Relaxed structures from a DFT study of Si on Ti's site in TiO2 (I41/amd)

They can include metastable forms and reference structures, such as a clean host or a free molecule. Learned potentials proposed many of the starting structures, and made any amorphous part.

A periodic cell (O48SiTi23, charge +4), relaxed in HSE06 with forces of up to 0.14 eV/Å left:
72
Lattice="0 0 9.58 -7.5551 7.5551 0 -9.4438 -1.8888 4.79" pbc="T T T"
Ti -3.927 2.838 1.172
Ti -7.535 6.277 1.291
O -5.694 2.768 1.611
O -9.38 6.719 1.614
O -3.729 2.806 3.118
O -7.571 2.735 3.211
O -7.547 6.514 3.218
O -11.308 6.607 3.167
Ti -5.622 -0.962 3.595
Ti -5.689 2.808 3.625
Ti -9.466 3.047 3.576
Ti -9.427 6.71 3.576
O -9.431 0.743 3.846
O -5.658 0.921 4.024
O -1.865 0.966 4.001
O -13.194 4.716 4.022
O -5.646 4.67 4.006
O -9.441 4.751 4.014
O -9.413 0.142 5
O -5.716 -0.947 5.575
O -13.216 2.816 5.597
O -9.43 2.787 5.575
O -5.683 2.811 5.573
O -9.52 6.611 5.573
Ti -5.692 0.919 5.979
Ti -1.995 0.939 5.981
Ti -13.228 4.725 5.991
Ti -5.655 4.683 6.001
Ti -9.479 4.821 6.062
O -11.175 1.147 6.28
O -3.818 0.951 6.388
Si -9.316 1.369 6.355
O -15.141 4.747 6.395
O -11.336 4.719 6.416
O -7.556 4.723 6.439
O -7.657 1.047 6.455
O -1.88 0.942 7.915
O -9.492 1.012 7.944
O -5.686 0.891 7.964
O -13.223 4.71 7.959
O -9.445 4.716 7.971
O -5.675 4.714 7.987
Ti -7.476 0.863 8.435
Ti -3.763 0.958 8.398
Ti -7.53 4.596 8.361
Ti -15.092 4.663 8.381
Ti -11.36 4.753 8.399
Ti -11.407 1.004 8.527
O -7.555 -0.987 8.784
O -7.553 2.785 8.833
O -3.832 2.823 8.789
O -11.361 2.857 8.843
O -11.327 6.621 8.81
O -7.561 6.579 8.949
O -15.035 4.668 10.347
O -11.348 0.948 10.386
O -7.623 0.867 10.379
O -3.686 0.973 10.358
O -7.567 4.588 10.44
O -11.295 4.748 10.395
Ti -7.431 -1.05 10.743
Ti -7.618 2.668 10.826
Ti -11.37 2.905 10.815
Ti -11.273 6.639 10.777
O -9.445 -1.172 11.074
O -5.627 -0.914 11.18
O -13.215 2.825 11.228
O -9.461 2.832 11.24
O -7.556 -1.013 12.711
Ti -9.412 -1.264 12.847
O -11.317 2.793 12.803
Ti -13.219 2.834 13.199

A periodic cell (O48SiTi23, charge +4), relaxed in DD-RSH-CAM with forces of up to 0.25 eV/Å left:
72
Lattice="0 0 9.58 -7.5551 7.5551 0 -9.4438 -1.8888 4.79" pbc="T T T"
Ti -3.938 2.837 1.168
Ti -7.539 6.266 1.296
O -5.696 2.77 1.629
O -9.389 6.69 1.627
O -3.725 2.813 3.102
O -7.572 2.754 3.201
O -7.551 6.519 3.205
O -11.314 6.618 3.162
Ti -5.629 -0.968 3.601
Ti -5.692 2.81 3.633
Ti -9.465 3.052 3.57
Ti -9.436 6.702 3.577
O -9.419 0.742 3.861
O -5.662 0.923 4.033
O -1.874 0.965 4.009
O -13.194 4.714 4.034
O -5.647 4.676 4.018
O -9.45 4.753 4.027
O -9.396 0.161 5.004
O -5.716 -0.944 5.568
O -13.228 2.816 5.583
O -9.427 2.791 5.563
O -5.668 2.814 5.564
O -9.51 6.617 5.568
Ti -5.679 0.928 5.977
Ti -1.989 0.938 5.977
Ti -13.23 4.726 5.99
Ti -5.651 4.688 5.999
Ti -9.475 4.826 6.064
O -11.17 1.157 6.28
Si -9.297 1.38 6.35
O -3.816 0.947 6.397
O -15.142 4.726 6.41
O -11.332 4.715 6.427
O -7.556 4.72 6.447
O -7.65 1.062 6.464
O -1.878 0.935 7.911
O -9.492 1.007 7.924
O -13.225 4.71 7.95
O -5.684 0.89 7.956
O -9.444 4.718 7.962
O -5.675 4.707 7.978
Ti -7.475 0.87 8.427
Ti -3.766 0.947 8.399
Ti -7.527 4.593 8.357
Ti -15.092 4.669 8.385
Ti -11.362 4.747 8.399
Ti -11.406 0.999 8.521
O -7.549 -0.982 8.795
O -7.558 2.783 8.837
O -3.823 2.819 8.797
O -11.356 2.854 8.848
O -11.326 6.617 8.822
O -7.558 6.586 8.96
O -3.702 0.965 10.349
O -15.047 4.672 10.339
O -11.355 0.945 10.368
O -7.605 0.868 10.364
O -7.566 4.584 10.42
O -11.308 4.738 10.382
Ti -7.439 -1.044 10.745
Ti -7.613 2.673 10.823
Ti -11.371 2.898 10.81
Ti -11.287 6.629 10.78
O -9.448 -1.158 11.094
O -5.633 -0.928 11.193
O -13.214 2.825 11.236
O -9.457 2.831 11.245
O -7.561 -1.018 12.704
O -11.316 2.802 12.794
Ti -9.416 -1.258 12.863
Ti -13.22 2.829 13.2
